Simulation summary

Task: estimate the SevenNet-l3i5 (machine-learned potential) result for L11 PdPt in R-3m (+1.5% shear strain between [11-20] and [0001]).
Answer: E(ε) − E(0) 0.478 meV/atom and σ_shear 0.659 GPa

Task: estimate the GGA-PBEsol result for InGaPSb in P3m1, no. 156 (-0.5% biaxial strain in the (0001) plane).
Answer: lattice parameter a 4.204 Å, c lattice constant 6.975 Å, mass density 5.246 g/cm3, average nearest-neighbor distance 2.477 Å, shortest center-to-vertex distance in the Ga coordination polyhedron 2.365 Å and longest Ga bond length in the first coordination shell 2.609 Å

Task: estimate the GGA-PBEsol result for ZrGeSi4N8 in Pm.
Answer: ⟨d_NN⟩ (Zr site, 4-fold coordination) 2.002 Å

Q: What does PET-OMat-S (machine-learned potential) give for SnGe3 in Cmcm, no. 63 (remark: without LO-TO splitting)?
A: The highest optical phonon frequency at Γ is 256 cm^-1.

Task: estimate the PET-OMat-S (machine-learned potential) result for Co3Pd in P-6m2, no. 187.
Answer: ΔH_f 0.06 eV per atom

Task: estimate the PBE+rVV10L result for Nb2W5 in C2/m.
Answer: theoretical electronic band gap 0.00 eV

Task: estimate the r²SCAN result for In6PAs4Sb in Pm, no. 6 (-2% biaxial strain in the (001) plane).
Answer: lattice parameter a 7.385 Å, unit-cell edge length b 4.261 Å, c lattice constant 10.79 Å, mass density 5.584 g/cm3, average nearest-neighbor distance 2.608 Å and shortest center-to-vertex distance in the As coordination polyhedron 2.590 Å

Q: What does TPSS give for BiAlPAs in P3m1 (on the lattice of InAlPAs)?
A: The DOS near E_F (about ±0.2 eV) is 0.252 states/eV per atom and the Fermi-surface average of v_F is 5.655 10⁵ m/s.

Task: estimate the r²SCAN+rVV10+SOC result for NbWMo2S8 in P-6m2, no. 187 (at 1.5 GPa).
Answer: DOS near E_F (about ±0.4 eV) 0.181 states/eV per atom

Q: What does GGA-PBE give for AgInSn in F-43m?
A: The volume is 27.7 Å^3/atom.

Q: What does GGA-PBEsol give for CsBrF in I4/mmm, no. 139 (-0.75% biaxial strain in the (001) plane) (remark: doubtful)?
A: The hole effective mass m_h* harmonically averaged over directions is 2.600 m0.

Task: estimate the GGA-PBEsol result for Bi2RuFeO6 in R3.
Answer: lattice parameter a 5.618 Å, c lattice constant 13.29 Å, mass density 9.200 g/cm3 and average nearest-neighbor distance 2.069 Å

Task: estimate the PBE0 result for Cd2HgTe3 in P3m1, no. 156 (+1.5% shear strain between [1-100] and [11-20]).
Answer: theoretical E_g^dir 1.361 eV

Task: estimate the PBE+U result for Cs2Sc2Co2O7 in C2/m, no. 12.
Answer: highest spin moment of any atom 2.960 μ_B

Task: estimate the PET-OMat-S (machine-learned potential) result for MoPb2 in P6222, no. 180.
Answer: arithmetic mean of the Voigt and Reuss shear moduli 33.85 GPa, Young's modulus (Voigt–Reuss–Hill average) 90.48 GPa, C11 118.0 GPa, C12 58.42 GPa, C13 83.48 GPa and C33 179.2 GPa

Task: estimate the optB88-vdW result for TaNbO5 in Pm, no. 6.
Answer: theoretical E_g^dir 2.368 eV

Q: What does GGA-PBE give for ScRh3B in Pm-3m (remark: doubtful: the average over energy may be far from the value at the Fermi level itself, and can even change the other way)?
A: The DOS near E_F (about ±0.2 eV) is 0.663 states/eV per atom.

Task: estimate the GGA-PBEsol result for CdBe3SeTe3 in Pmm2, no. 25.
Answer: bulk elastic modulus 58 GPa

Q: What does GGA-PBEsol give for ZrRuBi in P-62m (at 2 GPa)?
A: The lattice parameter a is 6.883 Å, the c lattice constant is 4.263 Å, the mass density is 11.43 g/cm3 and the average nearest-neighbor distance is 2.771 Å.

Task: estimate the GGA-PBE result for ScHF in F-43m, no. 216.
Answer: volume 11.0 Å^3/atom

Task: estimate the GGA-PBE result for Mg2ZnO3 in Immm (+1.5% biaxial strain in the (001) plane) (remark: doubtful).
Answer: hole effective mass m_h* harmonically averaged over directions 2.385 m0

Task: estimate the PET-OMat-S (machine-learned potential) result for Cu3Au-type PdAu3 (+3% uniaxial strain along [001]) (remark: without LO-TO splitting).
Answer: highest optical phonon frequency at Γ 158 cm^-1

Task: estimate the optB88-vdW result for HfMo2VO8 in P-4m2.
Answer: magnetic moment 0.14 Bohr magnetons per atom

Task: estimate the PET-OMAD-S (machine-learned potential) result for MgZnO2 in P3m1 (-0.75% uniaxial strain along [11-20]).
Answer: volume 11.8 Å^3/atom

Task: estimate the SCAN result for Cd3B2Ge3C2 in P-6m2 (at 6 GPa).
Answer: DOS near E_F (about ±0.2 eV) 0.303 states/eV per atom

Q: What does r²SCAN give for Cs2IBr in Fm-3m?
A: The bulk elastic modulus is 13 GPa.

Task: estimate the GGA-PBEsol result for NiSi in Pmmn.
Answer: mass density 6.363 g/cm3, average nearest-neighbor distance 2.332 Å, lattice parameter a 2.982 Å, unit-cell edge length b 3.251 Å, c lattice constant 4.672 Å and shortest Ni–X distance (X any atom) 2.332 Å
Measurements on NiSi (Pmmn) find a = 3.021 Å (synchrotron powder XRD, on the paper's own axes). Measurements on NiSi (Pnma) find a density of 5.927 g/cm³ (X-ray).

Task: estimate the PBE+D3(BJ) result for TaMoS4 in P-6m2, no. 187 (+3% biaxial strain in the (0001) plane).
Answer: volume 19.0 Å^3/atom

Q: What does MACE-MPA-0 (machine-learned potential) give for Pb3ZrHf2O9 in Cmm2 (remark: without LO-TO splitting)?
A: The highest optical phonon frequency at Γ is 718 cm^-1.

Task: estimate the GGA-PBE result for K2BrI in P4/mmm.
Answer: C33 34.40 GPa and C44 1.59 GPa

Task: estimate the PET-OMat-S+D3(BJ) (machine-learned potential) result for Ga12P6As3BiSb2 in P1.
Answer: wavenumber of the lowest-lying optical phonon at the Brillouin zone centre (negative if imaginary) 32.18 cm^-1

Task: estimate the DFT-LDA result for InAs (-2.4% biaxial strain in the (001) plane).
Answer: wavenumber of the lowest-lying optical phonon at the Brillouin zone centre (negative if imaginary) 219.1 cm^-1